Calculated properties

γ-CuI (F-43m) (-0.75% biaxial strain in the (111) plane) was studied in DFT (PBEsol), where its mean atomic volume equals 26.0 Å³/atom. As measured, unstrained CuI (F-43m) has a volume of 29.08 Å³/atom (diffraction).